Simulation summary

Formula & Symmetry & Case & Functional & Result & expt. \\
\hline
tetragonal spinel magnesium manganite & - & - & DFT-r2SCAN & bulk modulus 144 GPa & MgMn2O4 (tetragonal spinel, I41/amd): bulk modulus 156 GPa (high-pressure synchrotron powder XRD) \\
Ca$_{8}$Y$_{4}$Cu$_{3}$O$_{6}$N$_{6}$ & Immm & - & DFT-r2SCAN & net magnetic moment 0.00 μB/atom & - \\
Li13ScHf5N12 & P31m & neutral N vacancy, N-rich & DFT-r2SCAN & formation energy 4.25 eV & - \\
(211) HfZn$_{2}$Al surface & P4/mmm & - & DFT-r2SCAN & surface energy 1.99 J/m2 & - \\